InGaAs2 (No. 38)
functional: r2SCAN
average volume per atom: 25 A^3/atom

InGa2Al3N6 (No. 1)
functional: PBEsol
remark: doubtful: it relaxed to a cell whose proportions differ from the given one's by over 8%
average volume per atom: 12 A^3/atom

Sb2S3 (R-3m)
functional: PBE+D3
average volume per atom: 24 A^3/atom
measured: Sb2S3 (Pnma): volume 24.30 Å³/atom (diffraction)

Sn3SiGe4 (Amm2)
functional: MACE-MPA-0 (machine-learned potential)
average volume per atom: 22 A^3/atom

MoSSe (No. 8)
functional: r2SCAN+D3(BJ)
average volume per atom: 19 A^3/atom

LaSiGeNbO8 (No. 119)
functional: MACE-MPA-0 (machine-learned potential)
average volume per atom: 13 A^3/atom

TiNbGe2Si2 (No. 5)
functional: PBE
average volume per atom: 15 A^3/atom

SnSiGe2 (No. 122)
functional: PBE
average volume per atom: 25 A^3/atom

SnGeSeTe (No. 26)
functional: rev-vdW-DF2
average volume per atom: 28 A^3/atom

Ti2GaAl (No. 47)
functional: PBEsol
average volume per atom: 15 A^3/atom

Ga2B4N3P3 (Cm)
functional: PBEsol
average volume per atom: 13 A^3/atom

Mg4SO3 (Pm-3m)
functional: PBE+D3(BJ)
average volume per atom: 12 A^3/atom

MgGa2SnN4 (No. 6)
functional: PBEsol
average volume per atom: 13 A^3/atom

Na3Ba2SrP3 (Amm2)
functional: PBEsol
average volume per atom: 27 A^3/atom

In4GaP5 (No. 44)
functional: PET-OMAD-S (machine-learned potential)
average volume per atom: 24 A^3/atom

TaMo2 (No. 63)
functional: MACE-MPA-0 (machine-learned potential)
average volume per atom: 16 A^3/atom